First-principles data

Formula & Space group & System & Method & Remark & Result & experimental value \\
\hline
orthorhombic Te$_2$MoO$_9$ & Cmmm, #65 & at 5 gigapascals & MACE-MPA-0 (machine-learned potential) & - & average volume per atom 14.6 Å³/atom & - \\
P-AuBr & - & biaxially strained by -2.4% in the (001) plane & PBE+D3(BJ) & - & lattice parameter a 4.104 Å; cell length c 12.72 Å; calculated density 8.584 g/cm^3; average nearest-neighbor distance 2.499 Å; shortest Br nearest-neighbour distance 2.499 Å; d$_{max}$ from Br to its first coordination shell 2.499 Å & unstrained AuBr (P42/ncm): a = 4.296, c = 12.146 Å (diffraction); unstrained AuBr (phase not stated): density = 7.9 g/cm³ \\
romarchite (SnO) & - & biaxially strained by +1.5% in the (001) plane & PBEsol+D3(BJ) & - & average volume per atom 16.5 Å³/atom & unstrained SnO (P4/nmm): volume = 18.13 Å³/atom (296 K, diffraction) \\
zinc-blende CdS & F-43m & +1.5% uniaxial strain along [001] & GGA-PBEsol & - & calculated smallest valence-to-conduction band gap at the same k-point 0.981 eV & unstrained CdS (F-43m): band gap = 2.5 eV \\
orthorhombic W$_2$Mo & Fmmm, #69 & +1.5% uniaxial strain parallel to [010] & EAM (force field) & - & average volume per atom 15.9 Å³/atom & - \\
rhombohedral CrBr$_3$ & - & - & rVV10 & - & lattice parameter a 6.388 Å; cell length c 18.17 Å; calculated density 4.525 g/cm^3; average nearest-neighbor distance 2.531 Å & a = 6.308, c = 18.35 Å (hexagonal axes), density = 4.63 g/cm³ \\
orthorhombic Ge$_2$CSe$_6$ & C222, #21 & - & MACE-MPA-0 (machine-learned potential) & doubtful: it relaxed to a cell whose proportions differ from the given one's by over 8% & lowest Γ-point phonon frequency excluding acoustic modes (imaginary reported as negative) -34.92 cm-1 & - \\
BiAs$_3$Se$_2$Te$_4$ & - & sheet, same cell size and shape as BiSb$_3$Se$_2$Te$_4$ & HSE06 hybrid DFT & - & calculated smallest valence-to-conduction band gap at the same k-point 1.213 eV & - \\
triclinic Li$_2$W$_2$O$_7$ & P$\bar{1}$, #2 & biaxially strained by -1% in the (001) plane & r2SCAN meta-GGA & - & d$_{max}$ from O to its first coordination shell 2.191 Å; out-of-plane strain normal to (001) 1.065 % & - \\
GeSc$_2$SeTe$_3$ & - & sheet, biaxially strained in plane by +0.5% & HSEsol & doubtful & ionization potential (IP) 4.84 eV & - \\
PbSn & F-43m & - & MS2 & - & bulk elastic modulus 36 GPa & - \\
trigonal S & P3$_1$21, #152 & - & PBE+D3(BJ) & - & average volume per atom 23.3 Å³/atom & S (Fddd): volume = 26.15 Å³/atom (293 K, diffraction) \\